hybrid DFT (HSE06) predicts that LuGaO3 (P63cm) has a calculated direct band gap of 4.64 eV.
DFT (r2SCAN) predicts that Mo6Ni7 (R-3m) (remark: the magnetic order is undecided) has a largest atom-resolved magnetic moment of 0.46 μ_B, a magnetization of 0.24 T, a magnitude of the spin polarization at the Fermi level of 2 % and an E(lowest non-FM order) − E(FM) of 3 meV per magnetic atom.
DFT (r2SCAN) gives the (011) facet of double perovskite NaLa₂TaO₆ (remark: with the H2O split) a H₂O adsorption energy (ΔE_ads) at a cationic metal or metalloid center of -1.75 eV and a cation-site adsorption energy of H₂O relative to that of NH₃ of -0.91 eV.
derived from r2SCAN, and from the RPA on the lowest face (on RPBE's orbitals, with r2SCAN's relaxation) gives NbBe₄ (I4/mmm, No. 139) a product of shear modulus and interatomic spacing divided by the surface energy in the random phase approximation of 10.0.
DFT (r2SCAN) gives Mg17TlAl11 (Cm) a net magnetic moment μ of 0.00 μB/atom.
r2SCAN+U gives CaNiP2O7 (P-1) a largest atom-resolved magnetic moment of 1.75 μ_B, a magnetization of 0.00 T and an E(lowest non-FM order) − E(FM) of -2 meV per magnetic atom.
DFT (r2SCAN) predicts that RbPt₂S₃ (R-3m, No. 166) has a high-frequency dielectric constant ε∞ (r2SCAN) of 7.15.
r2SCAN+rVV10 predicts that Nb₂Al (P4₂/mnm, No. 136) has a crystallographic density Dx of 6.94 g/cm^3, an energy relative to the most stable decomposition products of -59 meV/atom, a cohesive energy Ec of 6.11 eV per atom and a DOS at EF of 0.61 per eV per atom. In the lab, it shows a density of 6.9 g/cm³.
DFT (r2SCAN) gives Ir₂Si (Pnma, No. 62) a signed spin polarisation of the current (majority +, minority −) of 0.00 %, a minimum plasma energy ħω_p over all directions of 2.72 eV, a free-carrier plasma frequency along the direction where it is highest of 3.43 eV, a resistivity × mean free path (ρλ) of 17.8 10⁻¹⁶ Ω m², a (ρλ)_min (best transport axis) of 15.4 10⁻¹⁶ Ω m² and a resistivity × electron MFP, worst axis of 24.5 10⁻¹⁶ Ω m².
r2SCAN+rVV10 predicts that ZrGe₂O₆ (P-31m, No. 162) has a shear modulus G of 127 GPa and a Young modulus of 324 GPa.
DFT (r2SCAN) predicts that rock-salt LaN (Fm-3m, No. 225) has a cell volume per atom of 18.7 Å³ per atom. Measurements on it find a volume of 18.30 Å³/atom (diffraction).
DFT (r2SCAN) gives BeCdSn₂As₄ (I-42m, No. 121) a crystallographic density Dx of 5.46 g/cm^3, an energy relative to the most stable decomposition products of 12 meV/atom and a cohesive energy Ec of 3.07 eV per atom.